Computed values

A neutral vacancy on the P sublattice (VP) in Ga₄N₂PAs in Pm, No. 6 (cell size N_atoms = 32) was studied in r²SCAN, where its density of states within about 0.4 eV of the Fermi level equals 0.102 states/eV per atom. The (100) face of AgCu in P4/nmm, No. 129 (8.5 Å thick film) was studied in r²SCAN, where its work function equals 4.3 eV. A neutral vacancy on the Mg sublattice (VMg) (next to 1 S and 3 Te) in ordered MgS₀.₅Te₀.₅ in R3m, No. 160 (64-atom host supercell, chemical potentials taken from the elemental phases) was studied in r2SCAN+D3(BJ), where its defect formation energy equals 3.8 eV. Y3In4 in R-3 was studied in LDA, where its density of states within about 0.4 eV of the Fermi level equals 0.668 states/eV per atom. A Ge atom occupying a Si lattice site (GeSi) (site 1 of 2) in NbTi₂Si₂C₅ in P3m1, No. 156 (1 in every 8 substituted) was studied in WC (remark: doubtful: it includes the strain energy of another functional's geometry), where its substitution energy equals 1.3 eV. Within GGA-PBEsol, a film, in (110) orientation, of Cs₂NaTiBr₆ (t ≈ 8 Å, outermost Br atoms replaced with Cl) is found to have an ionization potential of 3.9 eV. Within r²SCAN, MnFe₄Co₃ in R3̄m, No. 166 is found to have a lattice constant a of 8.038 Å and a lattice constant c of 4.948 Å. Within vdW-DF-cx, a neutral B interstitial (Bᵢ) in MgTi₂Rh₃ in P4/mmm, No. 123 (24-atom host supercell, chemical potentials taken from the elemental phases) (remark: doubtful: it includes the strain energy of another functional's geometry) is found to have a defect formation energy of 1.6 eV. A neutral Ga-on-Si antisite defect (GaSi) in Ba₂Ga₃Si in Fmmm, No. 69 (cell size N_atoms = 24) was studied in LDA, where its density of states within about 0.4 eV of the Fermi level equals 0.560 states/eV per atom. Within SevenNet-0 (machine-learned potential), the (11-20) surface of Ti4GaC2As in P-6m2 (7.7 Å film) is found to have a surface energy of 1.9 J/m². Al₂B₄As₃PSb₂ in Cm, No. 8 was studied in GGA-PBEsol, where its hole mass (harmonic mean over directions) equals 0.256 m_e, its shear modulus (Hill average) equals 69.29 GPa, its Young's modulus (Hill average) equals 168.4 GPa, its highest zone-centre vibration of the computed cell equals 673.8 cm⁻¹, its energy of mixing from AlB2P2Sb and AlB2As2Sb in the P3m1 structure equals -21.59 meV/atom and its Poisson's ratio (Hill average) equals 0.215. Within r²SCAN, a two-dimensional crystal of MoSeTe in Pnnm, No. 58 (2-layer) is found to have an electron affinity of 3.9 eV. Within r²SCAN, W substituting for Mo (next to 8 Mo and 4 Ni) in Mo9PtNiCu in P4mm (1 in 36) is found to have a lattice constant a of 3.899 Å, a lattice constant c of 11.64 Å, a mean distance from the doped site to its 12 nearest neighbours of 2.729 Å and a change in volume per atom of 0.058 %. Within TM, a neutral native S interstitial (Sᵢ) in Y₂SiS in I4₁/amd, No. 141 (32-atom host supercell, chemical potentials taken from the elemental phases) (remark: doubtful: it includes the strain energy of another functional's geometry) is found to have a defect formation energy of 0.0 eV. Within LDA, a neutral Se-on-S antisite defect (SeS) (site 3 of 3) in ordered Hg₀.₂Zn₀.₈S₀.₆Se₀.₄ in Imm2, No. 44 (30-atom host supercell, chemical potentials taken from the elemental phases) (remark: doubtful: it includes the strain energy of another functional's geometry) is found to have a defect formation energy of 0.3 eV. The (101̄0) face of Au₃Cu₂Zn₃ in P6̄2m, No. 189 (6.0 Å thick film) was studied in GGA-PBEsol, where its work function equals 4.6 eV. Within r²SCAN, a Mo atom occupying a Nb lattice site (MoNb) in niobium(II) sulfide in P3̄m1, No. 164 (1 in every 18 substituted) is found to have a density of states within about 0.4 eV of the Fermi level of 0.609 states/eV per atom. Within SOGGA11, Al substituting for Si in Rh2AgSi in P4/mmm (1 in 8) is found to have a density of states within about 0.4 eV of the Fermi level of 0.515 states/eV per atom. Within r²SCAN, TiTaFeCo in F4̄3m, No. 216 is found to have a lattice constant a of 6.048 Å. Within rev-vdW-DF2, Hf₇Nb₁₂Mo₂W₇C₂₁ in R3, No. 146 (far configuration) is found to have a density of states within about 0.4 eV of the Fermi level of 0.329 states/eV per atom. Within r²SCAN, Nb substituting for Si in Cu2ZnSiSe4 in Pmn21 (1 in 4) is found to have a net spin moment of the cell of 1 μB and a largest spin moment on one atom of 0.729 μB. Within GGA-PBEsol, Sn substituting for Zn in rock-salt ZnO in Fm-3m (1 in 27) is found to have a substitution energy of 2.0 eV. The (001) face of Pd₂Au₂Al in I4/mmm, No. 139 (9.0 Å thick film) was studied in LDA, where its surface energy equals 1.6 J/m². Within HSE06, a neutral vacancy on the Zn sublattice (VZn) (next to 3 Zn) in Y₂PtZn₃ in Pmm2, No. 25 (24-atom host supercell, chemical potentials taken from the elemental phases) (remark: doubtful: it includes the strain energy of another functional's geometry) is found to have a defect formation energy of 1.5 eV. Within r²SCAN, the (100) face of HfPd₄In₃ in I4/mmm, No. 139 (4.6 Å thick film) (remark: doubtful) is found to have a density of states within about 0.2 eV of the Fermi level of 0.416 states/eV per atom. Within OFR2, a neutral vacancy on the Se sublattice (VSe) (3-fold site) in Chevrel-phase Mo₆SnSe₈ (30-atom host supercell, chemical potentials taken from the elemental phases) (remark: doubtful: it includes the strain energy of another functional's geometry) is found to have a defect formation energy of 2.7 eV. Within GGA-PBEsol, a neutral native Hg interstitial (Hgᵢ) in Cs₂HgClBr₃ in Immm, No. 71 (35-atom host supercell, chemical potentials taken from the elemental phases) is found to have a defect formation energy of 0.6 eV. A B atom occupying a N lattice site (BN) in Zr₃AlN in Cmcm, No. 63 (1 in every 6 substituted) was studied in N12, where its density of states within about 0.4 eV of the Fermi level equals 0.625 states/eV per atom. Within r2SCAN+rVV10, Al5BN6 in P-62m is found to have a density of 2.695 g/cm³, a mean distance to the nearest neighbour of 1.685 Å, a lattice constant a of 5.237 Å, a lattice constant c of 5.960 Å, a mean distance from B to its 3 nearest neighbours of 1.515 Å and a mean distance from Al to its 3 nearest neighbours of 1.796 Å. Within HSE06, a film, in (100) orientation, of BaAu₃Ge (thickness ≈ 12 Å, indices referred to the ordered cell, Zn substituted for the outermost Au) is found to have a density of states within about 0.2 eV of the Fermi level of 0.298 states/eV per atom. hexagonal zinc(II) sulfide was studied in MACE-MPA-0 (machine-learned potential), where its volume equals 20 Å³ per atom. Experimentally, it has a volume of 19.81 Å³/atom (diffraction). The (010) face of MnFe₂Co₈Ni in Cmm2, No. 35 (5.2 Å thick film) was studied in GGA-PBEsol, where its density of states within about 0.2 eV of the Fermi level equals 1.329 states/eV per atom, its spin polarisation near the Fermi level equals -61.22 % and its largest spin moment on one atom equals 2.955 μB.